Simulation summary

formula	symmetry	method	remark	mean atomic volume [Å³ per atom]	measured
NbTa3C2N2	I4/mmm	r2SCAN	-	11	-
Cu3ZrZn2	P-3m1	PBEsol	-	14	-
SnGeSSe	R3m	r2SCAN	-	25	-
hexagonal ZnSe	-	PET-OMat-S (machine-learned potential)	-	24	volume = 22.39 Å³/atom (diffraction)
Sn2AuIrZr2	R3m	PBEsol	-	22	-
MnHfFe4O8	F-43m	PBE	not the ground state	12	-
SnPbSeS	C2	LDA	-	26	-
Na2ZrMoO6	R3	PBE	-	13	-
GaAlY2Sc4N8	Fmmm	PET-OMAD-S (machine-learned potential)	-	11	-
IrRh2Co	Pmm2	PET-OMat-S (machine-learned potential)	-	14	-
CoFeAs2	Pmn21	PBEsol	-	13	-
PbSn2La	P4/mmm	MACE-MPA-0 (machine-learned potential)	-	29	-
stishovite (SiO2)	P42/mnm	r2SCAN+D3(BJ)	-	8	volume = 7.75 Å³/atom (diffraction)
HfGe2TiO8	C222	PBE	-	12	-
chalcopyrite CdGeAs2	I-42d	r2SCAN	-	25	-
Nb2Br3Cl5	P1	r2SCAN+D3(BJ)-ATM	-	27	-
ScBiO3	R3c	PBE	-	14	ScBiO3 (C2): volume = 13.73 Å³/atom (diffraction)
Hf4N3	I4/mmm	r2SCAN+D3(BJ)	-	13	-
AlIn2As3	Cc	PBE	-	27	-
CoCu	P63/mmc	PBEsol	-	11	-
w-InN	-	PBE	-	16	volume = 15.39 Å³/atom (diffraction)
AgBiSCl2	Cmcm	PBE	-	25	volume = 24.02 Å³/atom (diffraction)
Hg3CdTe4	P-43m	PET-OMAD-S (machine-learned potential)	-	35	-
SnMg4SiO8	F-43m	PBEsol	-	10	-